Computed values

Crystal & Symmetry & System & Method & Remark & Highest-frequency Γ mode without LO–TO splitting [cm-1] & experiment \\
\hline
Mg2LaBiO6 & R-3 & - & r²SCAN & without LO-TO splitting & 634 & - \\
niobium disilicide & Cmcm & - & HSE & without LO-TO splitting & 446 & - \\
TaBiO5 & C2/c & in the unit cell of VBiO5 & r²SCAN & without LO-TO splitting & 939 & - \\
La3AgAl3Ge2 & P-62m & - & PET-MAD-S 1.6 (machine-learned potential) & without LO-TO splitting & 211 & - \\
magnesium silicide & Fm-3m & uniaxial [001] strain of -1.2% & r²SCAN & without LO-TO splitting & 289 & unstrained Mg2Si (Fm-3m): highest zone-centre phonon 267 cm⁻¹ (at 300 K) \\
MgAl2Se4 & I-42m & ε_biax = +3% in the (001) plane, all other strains zero & DFT-LDA & without LO-TO splitting & 394 & - \\
MnRh2Ti & Fm-3m & in the unit cell of MnRh2Ga & r²SCAN & without LO-TO splitting & 265 & - \\
Al2PAs & P21/m & - & DFT-LDA & without LO-TO splitting & 426 & - \\
ytterbium oxychloride & R-3m & at p = 4 GPa & r2SCAN+D3(BJ) & without LO-TO splitting & 479 & - \\
Zr3SeTe5 & P3m1 & (0001) in-plane biaxial strain of -0.8% & r2SCAN+D3(BJ) & without LO-TO splitting & 238 & - \\
Sc2AsO & R-3m & - & MACE-MPA-0 (machine-learned potential) & without LO-TO splitting & 217 & - \\
SnCSi & Imm2 & +2.4% biaxial strain in the (001) plane & CHGNet 0.3.0 (machine-learned potential) & without LO-TO splitting & 628 & - \\
BaRhIrAl2 & I-4m2 & - & GGA-PBEsol & without LO-TO splitting & 352 & - \\
Cd3Ga2 & P-3m1 & - & PET-OMat-S (machine-learned potential) & without LO-TO splitting & 121 & - \\
ScZrN & P-6m2 & - & HSE & without LO-TO splitting & 550 & - \\
Ba2N2F & C2/c & +1% biaxial strain in the (001) plane & r²SCAN & without LO-TO splitting & 1309 & - \\
BaSrTe2 & R-3m & -1.5% uniaxial strain along [11-20] & MACE-MPA-0 (machine-learned potential) & without LO-TO splitting & 127 & - \\
Sb3S2 & R-3m & - & HSE & without LO-TO splitting & 222 & - \\
Mg4SiGe & R-3m & - & GGA-PBEsol & without LO-TO splitting & 284 & - \\
CoPt3 & C2/m & +3.6% biaxial strain in the (001) plane, other dimensions held & PET-OMat-S (machine-learned potential) & without LO-TO splitting & 164 & - \\
LaBiO2Te & I4mm & - & DFT-LDA & without LO-TO splitting & 420 & - \\
Cu2CdSnS2Se2 & C2 & (001) in-plane biaxial strain of -0.75% & PET-OMAD-S (machine-learned potential) & without LO-TO splitting & 321 & - \\
Ga5As4Bi & Imm2 & - & PET-OMat-S (machine-learned potential) & without LO-TO splitting & 245 & - \\
GeSi3 & P2/m & -1.5% biaxial strain in the (010) plane & optB88-vdW & without LO-TO splitting & 504 & Si0.75Ge0.25 (diamond-type random alloy, Fd-3m): highest zone-centre phonon 502 cm⁻¹ (film, 300 K, Raman scattering) \\